Calculated properties

Q: What does DFT (PBEsol) give for P_C in Ag2CMg2O (R3m) (under -0.8% of biaxial strain in the (0001) plane (on the ordered crystal's own axes), 1 in 4)?
A: The energy of substitution is -2.3 eV.

Q: What does DFT (PBEsol) give for Mg_Ga in As2GaIn2Sb (P3m1) (1 in 4)?
A: The energy of substitution is -0.4 eV.

Q: What does DFT-LDA give for CdPt2Zn(1 1 0) (P4/mmm) (6.1 Å film)?
A: The density of states within about 0.2 eV of the Fermi energy is 0.283 states/eV per atom.

Task: estimate the optB88-vdW result for As2Ga2In2PSb (Pm).
Answer: computed electronic band gap 0.0 eV

Task: estimate the PW91 result for BaF3Li (Pm-3m).
Answer: volume per atom 13 Å³/atom

Task: estimate the DFT (PBE) result for AgAl (P-6m2) (under -0.8% of biaxial strain in the (0001) plane).
Answer: density of states within about 0.4 eV of the Fermi energy 0.271 states/eV per atom

Q: What does DFT (PBEsol) give for MgZn2SeTe2 (Imm2)?
A: The lattice parameter a is 4.251 angstrom, the b-axis lattice constant is 4.287 angstrom, the unit cell dimension c is 18.10 angstrom, the ρ_calc is 4.926 g/cm3, the mean nearest-neighbor separation is 2.573 angstrom and the minimum interatomic distance is 2.500 angstrom.

Q: What does PW91 give for V_Se^0 in SeZn (I-4m2) (under -1% of biaxial strain in the (001) plane, 32-atom cell, Se-rich) (remark: doubtful: it includes the strain energy of another functional's geometry)?
A: The E_form is 3.4 eV.

Task: estimate the DFT (PBEsol) result for Mn2NiPd (P4/mmm).
Answer: lattice parameter a 2.865 angstrom, unit cell dimension c 6.382 angstrom, ρ_calc 8.717 g/cm3, mean nearest-neighbor separation 2.541 angstrom and minimum interatomic distance 2.502 angstrom

Task: estimate the DFT (r2SCAN) result for ZrGa2-type Al2Ti(0 1 0) (6.1 Å film).
Answer: E_vac − EF 4.3 eV

Task: estimate the DFT (PBE) result for Mo_V (8-fold site) in Mn5Si3-type Si3V5 (1 in 20).
Answer: energy of substitution 0.6 eV

Task: estimate the DFT (PBE) result for an ultrathin sheet of Al2Ga2SSeTe2 (remark: doubtful).
Answer: conduction band minimum below the vacuum level 4.1 eV

Task: estimate the PET-OMat-S (machine-learned potential) result for CMo2NTi2 (I-4m2) (remark: without LO-TO splitting).
Answer: highest optical phonon frequency at Γ 725 cm^-1

Task: estimate the r2SCAN+rVV10+SOC result for a (010)-cut slab of AuPtSn8 (about 12 Å thick (on the ordered crystal's own axes), with Ga for the outermost Sn) (remark: doubtful).
Answer: density of states within about 0.2 eV of the Fermi energy 0.412 states/eV per atom

Q: What does DFT (r2SCAN) give for an ultrathin sheet of In4SSe2Te?
A: The mean nearest-neighbor separation is 2.634 angstrom, the vertical distance between the top and bottom atoms is 5.567 angstrom, the lattice parameter a is 4.078 angstrom, the b-axis lattice constant is 7.024 angstrom, the average bond length from Se to its 3 closest atoms is 2.659 angstrom and the average bond length from Te to its 3 closest atoms is 2.823 angstrom.

Task: estimate the DFT (PBEsol) result for hcp Ru(10-10) (P63/mmc) (4.6 Å film) (remark: doubtful: it includes the strain energy of another functional's geometry).
Answer: surface formation energy 3.2 J/m²

Task: estimate the DFT (PBEsol) result for Ba2O6SSe (Pm).
Answer: bulk elastic modulus 52 GPa

Q: What does DFT (PBE) give for KNaNb2O6 (R3)?
A: The highest Gamma-point phonon wavenumber of the calculated cell is 883.0 cm^-1 and the mixing energy relative to NaNbO3 and KNbO3 in the R3c structure is 10.49 meV per atom.

Q: What does DFT-LDA give for V_As^0 (site 4 of 4) in As2Ba2Se5 (P21) (36-atom cell)?
A: The computed largest spacing between adjacent energy levels near the Fermi level is 0.672 eV and the computed ε(lowest unoccupied) − ε(highest occupied) is 0.000 eV.
Experiment gives undoped As2Ba2Se5 (monoclinic As2Ba2Se5 type, P21) a band gap of 1.45 eV (powder, diffuse reflectance).

Q: What does HSE06@PBE give for AsGaInP(1 0 0) (Pmn21) (4.1 Å film)?
A: The computed electronic band gap is 2.4 eV.

Task: estimate the DFT (PBE) result for a (0 1 0) slab of sinoite (N2OSi2) (8.3 Å film).
Answer: ionization potential 6.6 eV

Task: estimate the MACE-MPA-0+D3(BJ) (machine-learned potential) result for NbO4Y (P21).
Answer: bulk elastic modulus 133 GPa

Task: estimate the PBE+D3(BJ) result for an ultrathin sheet of C3F2K2O9Pb3 (P63/mmc) (2 layers).
Answer: computed electronic band gap 3.1 eV
Experiment gives bulk C3F2K2O9Pb3 (P63/mmc) an optical gap of 4.32 eV (powder, UV-vis diffuse reflectance).

Q: What does PET-MAD-S 1.6 (machine-learned potential) give for AlGa4Sb5 (R3m)?
A: The elastic constant C44 is 24.28 GPa.